Calculated properties

AsNO in Cc was studied in HSE06 hybrid DFT, where its volume equals 15 Å³ per atom.

hexagonal Sc₃Co₂Ag₃ in P6̄2m, No. 189 was studied in optB86b-vdW, where its volume equals 17 Å³ per atom.

Within r2SCAN meta-GGA, Ti4MoGeSi2 in Imm2 is found to have a volume of 15 Å³ per atom.

Within r2SCAN meta-GGA, rhombohedral MnRuIrGa in R3m, No. 160 is found to have a volume of 14 Å³ per atom.

Nb in Im-3m (-2% uniaxial strain along [001]) was studied in DFT (PBEsol), where its volume equals 17 Å³ per atom. In the lab, unstrained Nb (Im-3m) shows a volume of 18.56 Å³/atom (diffraction).

monoclinic ZnMg₄Se₂Te₃ in C2/m, No. 12 was studied in r2SCAN meta-GGA, where its volume equals 24 Å³ per atom.

Within PET-OMat-S (machine-learned potential), tetragonal Ir₈Ni in I4/mmm, No. 139 (-1.5% uniaxial strain along [100]) is found to have a volume of 14 Å³ per atom.

Sr3TiAl2O9 in P-3m1 (+1% uniaxial strain along [0001]) was studied in DFT (PBEsol), where its volume equals 11 Å³ per atom.

monoclinic WTiSn₂Se₈ in C2/m, No. 12 was studied in PET-OMAD-S (machine-learned potential), where its volume equals 24 Å³ per atom.

trigonal Ag₄CuIn₅ in P3m1, No. 156 was studied in PET-OMat-S (machine-learned potential), where its volume equals 21 Å³ per atom.

hexagonal Mg₄IrPtAl₂ in P6̄m2, No. 187 (+2% biaxial strain in the (0001) plane) was studied in r2SCAN meta-GGA, where its volume equals 18 Å³ per atom.

tetragonal FeIr₄AgGa₂ in P4/mmm, No. 123 was studied in DFT (PBEsol), where its volume equals 14 Å³ per atom.